When silver on the manganese site in MnBiVO5 [P1] (1-in-4 replacement) is calculated with HSE06, the computed widest band gap in the vicinity of the Fermi level is 2.532 eV, the computed highest occupied to lowest unoccupied eigenvalue gap is 2.532 eV, the net spin magnetisation per cell is 4 μ_B and the maximum local spin moment is 4.376 μ_B. In experiments on undoped MnBiVO5 (P-1), the band gap is 1.8 eV (powder, diffuse reflectance).

We ran PBEsol on LiYPtGe [F-43m] and found that its atomic volume is 16.8 Å3/atom.

We ran HSE06 on the (1 0 0) surface of IrCuZnGa [I-4m2] (9.5 Å thick film) and found that its work function is 4.44 eV.

When a 2D sheet of ThSe2Cl2 [C2/m] (number of layers: 3) is calculated with rVV10, the cleavage energy Ecl is 0.30 J/m^2.

We ran MACE-MPA-0 (machine-learned potential) on Sc3Ti2N4 [C2/m] and found that its atomic volume is 12.0 Å3/atom.

We ran vdW-DF3-opt2 on a neutral Mg vacancy in Mg3Y [Pm-3m] (32-atom cell) and found that its DOS near EF (about ±0.4 eV) is 0.841 states/eV per atom.

We ran r²SCAN on the (1 0 0) surface of CaRhBi2 [P4/nmm] (6.8 Å thick film) and found that its DOS near EF (about ±0.2 eV) is 0.415 states/eV per atom.

When Sb substituting for Ta (4-fold site) in Ta5Si3 [Fmmm] (1 in 20) is calculated with HSE06, the DOS near EF (about ±0.4 eV) is 0.315 states/eV per atom.

When Ta2IrGa3 [P63/mmc] is calculated with N12 (remark: doubtful: the average over energy may be far from the value at the Fermi level itself, and can even change the other way), the DOS near EF (about ±0.4 eV) is 0.509 states/eV per atom.

When Al2Ga6TeS5Se2 [Cm] is calculated with rev-vdW-DF2, the crystallographic density Dx is 4.000 g/cc, the average nearest-neighbor distance is 2.404 Å, the a is 32.70 Å, the lattice parameter b is 3.713 Å, the unit-cell edge length c is 6.401 Å and the conventional unit cell angle β is 101.2 degrees.

We ran HSE06 on ZrAg5 [P4/mmm] and found that its DOS near EF (about ±0.2 eV) is 0.469 states/eV per atom.

We ran PBEsol on a neutral vacant germanium site (next to 5 Ge, 3 Mo and 2 Ti) in TiMoGe4 [C2/m] (36 atoms/cell) and found that its DOS near EF (about ±0.4 eV) is 0.503 states/eV per atom.

When NbS2 [R3m] is calculated with r²SCAN+D3(BJ), the DOS near EF (about ±0.2 eV) is 0.646 states/eV per atom.

We ran r²SCAN on the (10-10) surface of YAuIn [P-62m] (13.2 Å thick film) and found that its average nearest-neighbor distance is 2.890 Å, its film thickness (nucleus to nucleus) is 11.64 Å and its shortest nearest-neighbor distance is 2.814 Å.

When lead on the zinc site in tetragonal ZnV2O4 (1-in-4 replacement) is calculated with r²SCAN (remark: not the ground state), the a is 6.010 Å, the unit-cell edge length c is 8.553 Å, the average nearest-neighbor distance at the 4-coordinate dopant site is 2.259 Å and the volumetric strain based on volume per atom is 5.142 %.

When the (1 0 0) surface of GaAlNAs [Pmn21] (3.5 Å thick film) is calculated with r²SCAN, the E_surf is 0.61 J/m^2.

When the (101) surface of K2MnCl4Br2 [I4/mmm] (5.7 Å film) is calculated with HSE06, the maximum local spin moment is 3.339 μ_B.

When tellurium on the iodine site in RbSr2O6I [R-3] (1-in-4 replacement) is calculated with r²SCAN+D3(BJ)-ATM, the net spin magnetisation per cell is 0.994 μ_B and the maximum local spin moment is 0.154 μ_B.

When a 2D sheet of Ag2RhCl6 [R-3] (number of layers: 2) is calculated with r²SCAN+D3(BJ), the work function is 7.00 eV.

When iron on the vanadium site (site 1 of 3) in HfV3O8 [Pmmm] (1-in-9 replacement) is calculated with r²SCAN+rVV10, the DOS near EF (about ±0.4 eV) is 0.284 states/eV per atom, the electron spin polarization in an energy window around EF is 89.77 %, the net spin magnetisation per cell is 12 μ_B and the maximum local spin moment is 3.983 μ_B.

We ran TM on a neutral vacant titanium site in TiIr2Cu [P4/mmm] (32 atoms/cell) and found that its DOS near EF (about ±0.4 eV) is 0.847 states/eV per atom.

When cadmium on the gold site in TiAu2 [I4/mmm] (1-in-18 replacement) is calculated with N12 (remark: doubtful: it includes the strain energy of another functional's geometry), the substitution energy E_sub is 0.85 eV.

We ran MEAM (force field) on V11Co [Immm] and found that its bulk modulus is 158 GPa.

We ran r²SCAN on the (0 1 0) surface of RhSnTe [P21/c] (9.9 Å thick film) and found that its average nearest-neighbor distance is 2.581 Å, its film thickness (nucleus to nucleus) is 8.732 Å and its shortest nearest-neighbor distance is 2.505 Å.